Computed values

GGA-PBEsol run on Nb3Ru [P4/mmm] finished: in-plane ρλ product = 8.852 10⁻¹⁶ Ω m², product of resistivity and electron mean free path along the c direction = 10.72 10⁻¹⁶ Ω m²
r²SCAN run on PbZn3Se2Te2 [Pm] (remark: doubtful) finished: directionally averaged hole effective mass (harmonic mean) = 0.523 m_e
HSE06 run on Sc6O [P-31m] finished: DOS within ~0.2 eV of EF = 1.079 states/eV per atom
GGA-PBEsol run on Ti4InMgC2 [P-6m2] finished: bulk resistivity at room temperature = 19.2 uOhm cm
GGA-PBEsol run on L21 VRu2Ga finished: enthalpy of formation = -0.46 eV per atom
GW (G₀W₀@HSE06) run on cubic magnesium peroxide, -1% (001) biaxial strain finished: calculated energy band gap = 8.51 eV; vs experiment: MgO2 (Pa-3): optical gap = 4.41 eV (nanostructure, UV-Vis absorption)
GGA-PBEsol run on Li2CaMgBr4Cl2 [P1], +2% [010] uniaxial strain (remark: without LO-TO splitting) finished: top zone-centre optical mode = 291 cm-1
DSH run on BaGe2O3 [Imma] finished: calculated minimum direct energy gap = 3.022 eV
AM05 run on MgCo3Al2 [P4/mmm] finished: average volume per atom = 11.9 A^3/atom
r2SCAN+SOC run on HfIn2Sn [I-4m2] finished: calculated energy band gap = 0.00 eV
TPSS run on In2BP3 [I-4m2] finished: calculated energy band gap = 0.34 eV
r²SCAN run on NaAg2AlF6 [R-3] finished: unit cell dimension a = 5.624 Å, c-axis length = 13.55 Å, density = 5.096 g cm⁻³, mean nearest-neighbour (NN) spacing = 1.972 Å